Computed values

quartz (SiO2) [#154], biaxial ε_∥ = -0.5%, (0001) plane by Tersoff (force field) -> volume 13.7 Å3/atom [expt.: unstrained SiO2 (P3221): volume 12.55 Å³/atom (diffraction)]
B1 YN by DFT-PBE -> volume 14.7 Å3/atom [expt.: volume 14.65 Å³/atom (diffraction)]
Ni2Ag3Cu2Ga [Pmmm], -3% biaxial strain in the (001) plane by DFT-PBE (remark: doubtful) -> average in-plane stress (tensile positive) -3.662 GPa
Sr2ZrSnO6 [#83] by rigid-ion Morse (force field) (remark: without LO-TO splitting) -> highest Γ-point phonon frequency 885 cm-1
rock-salt ZrN [Fm-3m] by rev-vdW-DF2 -> volume 12.1 Å3/atom [expt.: volume 11.99 Å³/atom (diffraction)]
ordered Ba0.5Ca0.5HfO3 [#123], keeping the BaSrHf2O6 lattice by DFT-PBEsol -> theoretical band-gap energy 3.55 eV
CSi3 [#115] by DFT-PBE -> volume 14.9 Å3/atom
KCo2Zn9 [#191] by MACE-MPA-0 (machine-learned potential) -> ΔE_f 0.05 eV atom⁻¹
GeSi4C5 [P3m1] by PBE0 -> theoretical band-gap energy 3.02 eV
MnCoSn [#194] by DFT-PBE -> theoretical band-gap energy 0.00 eV
rhombohedral Ba2BiTaO6, (0001) plane strained biaxially by -3%, remaining dimensions unchanged by DFT-r2SCAN -> orientationally averaged effective hole mass (harmonic average) 0.387 m_0
LiRhPtBi [#216] by DFT-PBE -> electronic density of states near the Fermi level (within about 0.2 eV) 0.897 states/eV per atom, average v_F 2.687 10⁵ m/s
zinc-blende CdS [F-43m], -2% uniaxial strain along [001] by DFT-r2SCAN -> theoretical band-gap energy 1.47 eV [expt.: unstrained CdS (cubic, F-43m): band gap 2.41 eV]
YBi2O4Cl [#123], +0.75% strain applied along the [001] axis by DFT-PBE -> softest optical mode frequency at q = 0 (negative if unstable) 52.59 cm-1, ⟨ε_∞⟩ 5.455, long-wavelength index of refraction (isotropic average) 2.336
SnSiO4 [Cmmm], -2% biaxial strain in the (001) plane by DFT-PBEsol -> softest optical mode frequency at q = 0 (negative if unstable) 120.6 cm-1, ⟨ε_∞⟩ 4.009
wurtzite AlN [#186] by DFT (LDA) -> electron effective mass m* 0.31 m_0